[r2SCAN] ScB4 (scandium boride) (P4/mbm), (100) slab, slab thickness = 3.5 Å: D(E) averaged from about 0.2 eV below to about 0.2 eV above EF = 0.240 states/eV per atom
[HSE06] TaMn2Si (tantalum manganese silicide) (Fm-3m), (110) slab, slab thickness = 6.2 Å: D(E) averaged from about 0.2 eV below to about 0.2 eV above EF = 0.257 states/eV per atom, degree of spin polarisation around EF = -73.46 %, largest single-site spin moment (m_max) = 3.374 μ_B
[r2SCAN] Ir-Co-Zn compound Ir2CoZn (P4mm), (110) slab, slab thickness = 7.6 Å: D(E) averaged from about 0.2 eV below to about 0.2 eV above EF = 0.830 states/eV per atom, degree of spin polarisation around EF = -24.71 %, largest single-site spin moment (m_max) = 1.941 μ_B
[OFR2] hcp Ca (P63/mmc): D(E) averaged from about 0.2 eV below to about 0.2 eV above EF = 1.276 states/eV per atom, Fermi-surface average of vF = 3.721 10⁵ m/s
[HSE06] PdNiSb (palladium nickel antimonide) (F-43m), (110) slab, slab thickness = 6.2 Å: D(E) averaged from about 0.2 eV below to about 0.2 eV above EF = 0.509 states/eV per atom
[LDA+U] Mg-Tb compound MgTb (Pm-3m): D(E) averaged from about 0.2 eV below to about 0.2 eV above EF = 3.949 states/eV per atom, Fermi-surface average of vF = 0.769 10⁵ m/s, degree of spin polarisation around EF = -72.37 %, largest single-site spin moment (m_max) = 5.974 μ_B [lab value: ordered moment = 7.34 μB (for Tb, 4.2 K, neutron diffraction)]
[vdW-DF3-opt2] Co2AsTe2 (P63/mmc), sheet, 3-layer slab: D(E) averaged from about 0.2 eV below to about 0.2 eV above EF = 0.541 states/eV per atom
[r2SCAN] TiWNi2Si2 (titanium tungsten nickel silicide) (P21/m), (100) slab, slab thickness = 12.1 Å: D(E) averaged from about 0.2 eV below to about 0.2 eV above EF = 0.629 states/eV per atom